rSCAN gives Sc2O2Se (I4/mmm) a conduction-band effective mass of 3.24 m_e.

MACE-MPA-0 (machine-learned potential) predicts that orthorhombic barium metaplumbate has a mean atomic volume of 16.4 Å³/atom. Experimentally, BaPbO3 (Imma) has a volume of 15.44 Å³/atom (diffraction).

GGA-PBEsol predicts that MnSiV<sub>2</sub> (Fm-3m) has an electronic DOS in a window of about ±0.2 eV centered on the Fermi energy of 1.362 states/eV per atom, a mean Fermi speed of 2.383 10⁵ m/s and a highest spin moment of any atom of 0.968 μB.

GGA-PBE gives ordered CdW<sub>0.5</sub>Mo<sub>0.5</sub>O<sub>4</sub> (P2) (ε = +2.4% along [001], all other strain components zero) a calculated E<sub>g</sub>^dir of 2.480 eV.

GGA-PBE gives ordered SnZr<sub>0.5</sub>Ti<sub>0.5</sub>O<sub>3</sub> (Fm-3m) an enthalpy of formation of -2.23 eV per atom.

r²SCAN gives ordered Ta<sub>0.5</sub>Nb<sub>1.5</sub>AsBi (Pmm2) (+4.5% uniaxial deformation along [001]) a calculated band-gap energy of 0.00 eV.

GGA-PBEsol predicts that LaTh (Pm-3m) (fixed ThDy cell) has a calculated band-gap energy of 0.00 eV.

DFT-LDA gives CdISbSn (Pmmn) (at 1.5 gigapascals) a calculated band-gap energy of 0.00 eV.

rVV10 gives Ge2InGaTe5 (P3m1) (at 2 GPa) a mean atomic volume of 28.3 Å³/atom.

PBE+D3(BJ) gives BiSbTe<sub>3</sub> (R-3m) a mean atomic volume of 32.5 Å³/atom.

DFT-LDA predicts that SnWS2Se2 (P3m1) (remark: doubtful: it includes the strain energy of another functional's geometry) has an enthalpy of formation of -0.36 eV per atom.

GGA-PBEsol gives CsSb2Se4 (P-1) (+2% biaxial strain in the (001) plane) a hole effective mass (harmonic mean over directions) of 0.623 m_e, an elastic strain energy of 2.591 meV atom⁻¹ and a direction-averaged in-plane stress σ<sub>ip</sub> (positive for tension) of 0.708 GPa.

GGA-PBEsol predicts that ZrP2 (Pnma) has a unit-cell parameter a of 6.419 Å, a lattice constant b of 3.476 Å, a c lattice constant of 8.724 Å, a ρ<sub>calc</sub> of 5.227 g/cm³ and an avg. NN distance r<sub>NN</sub> of 2.579 Å. Measurements on ZrP2 (Pnma) find a = 6.505, b = 3.517, c = 8.757 Å (diffraction, on the paper's own axes) and a density of 5.098 g/cm³ (X-ray).

GGA-PBEsol gives a sheet of WMoTe4 (-0.75% uniaxial strain in its plane, at right angles to a shortest lattice vector) an ionization energy of 4.83 eV.

GGA-PBE gives AgAl<sub>5</sub>Co (Cm) an electronic DOS in a window of about ±0.2 eV centered on the Fermi energy of 0.442 states/eV per atom.

PET-OMAD-S+D3(BJ) (machine-learned potential) predicts that antimony triselenide (C2/m) has an enthalpy of formation of -0.22 eV per atom. In experiments on Sb2Se3 (Pnma), the formation enthalpy is -127.7 kJ/mol, or -0.2647 eV/atom (298 K).

GGA-PBEsol predicts that delafossite CuO<sub>2</sub>Rh (+0.8% uniaxial deformation along [1-100]) has a mean atomic volume of 11.8 Å³/atom. In the lab, unstrained CuO2Rh (R-3m) shows a volume of 11.71 Å³/atom (diffraction).

GGA-PBE gives lead metastannate (I4/m) a hole effective mass (harmonic mean over directions) of 3.602 m_e.

GGA-PBEsol gives L10 PtZn (P4/mmm) (-3.6% biaxial strain in the (001) plane) a mean atomic volume of 13.6 Å³/atom. Experiment gives unstrained PtZn (P4/mmm) a volume of 14.40 Å³/atom (diffraction).

MACE-MPA-0 (machine-learned potential) gives Ni (Fm-3m) (started as fcc) a compression modulus of 216 GPa. As measured, Ni (Fm-3m) has a bulk modulus of 180 GPa (fcc, approximate value).

GGA-PBEsol predicts that CNVW (I-4m2) has an enthalpy of formation of -0.41 eV per atom.

SevenNet-0 (machine-learned potential) gives tetragonal BTO ((100) in-plane biaxial strain of +1.5%) an elastic strain energy of 3.148 meV atom⁻¹ and a direction-averaged in-plane stress σ<sub>ip</sub> (positive for tension) of 2.392 GPa.

PW91 gives Al<sub>5</sub>Rh<sub>4</sub>Ru (P4/m) an electronic DOS in a window of about ±0.2 eV centered on the Fermi energy of 0.158 states/eV per atom.

BLYP+D3 gives chalcopyrite-type zinc tin antimonide a calculated band-gap energy of 0.00 eV. When ZnSnSb2 (I-42d) is measured, the band gap is 0.4 eV (chalcopyrite, 298 K).